Calculated properties

Crystal; Space group; System; Theory; Remark; Result; experiment
CaPbNb2O6; P4mm; -; SCAN; -; near-Fermi-level density of states (DOS, window half-width ≈ 0.2 eV) 0.314 states/eV per atom; -
KNaH2S2; #6; -; GGA-PBEsol; doubtful: it includes the strain energy of another functional's geometry; enthalpy of formation -0.72 eV per atom; -
Ca2OI2; Cmmm; -; MACE-MPA-0+D3(BJ) (machine-learned potential); -; V/N 25.8 A^3/atom; -
W2Se3S; -; sheet, +1% uniaxial strain along a shortest lattice vector; GFN1-xTB (tight binding); -; CBM effective mass 0.44 m0; -
ordered Ge0.9Si0.1; #119; +2.25% shear deformation between [100] and [001]; GFN1-xTB (tight binding); without LO-TO splitting; highest optical phonon frequency at Γ 316 cm-1; -
CaPbHf2O6; Amm2; at 5 GPa; r²SCAN; -; "longest Hf bond length in the first coordination shell 2.135 Å; relative volume variation -3.290 %"; -
YTe; #187; -; PET-OMAD-S (machine-learned potential); -; enthalpy of formation -1.41 eV per atom; -
In3GaTe2Se2; #156; -; LDA; doubtful: the gap is so narrow that the bands may be crossed or inverted; calculated direct gap Eg,dir 0.100 eV; -
TaW2; #69; -2.4% uniaxial deformation along [001]; MACE-MPA-0 (machine-learned potential); -; "strain energy per atom 9.203 meV/atom; σ_uniaxial (tensile > 0) -7.311 GPa"; -
TaNbN; #129; (110) plane strained biaxially by +2%, remaining dimensions unchanged; GGA-PBEsol; -; "near-Fermi-level density of states (DOS, window half-width ≈ 0.2 eV) 0.608 states/eV per atom; strain energy per atom 18.81 meV/atom; ⟨σ∥⟩ (tension positive) 11.23 GPa"; -
Cu2ZrN2; #164; -; PET-OMAD-S (machine-learned potential); -; enthalpy of formation -0.52 eV per atom; -
cubic BaSnO3; -; under an applied pressure of 6 GPa; r²SCAN+rVV10; -; calculated direct gap Eg,dir 2.102 eV; BaSnO3 (cubic perovskite, Pm-3m) at ambient pressure: smallest direct gap 3.57 eV (single crystal, 300 K, STEM-EELS)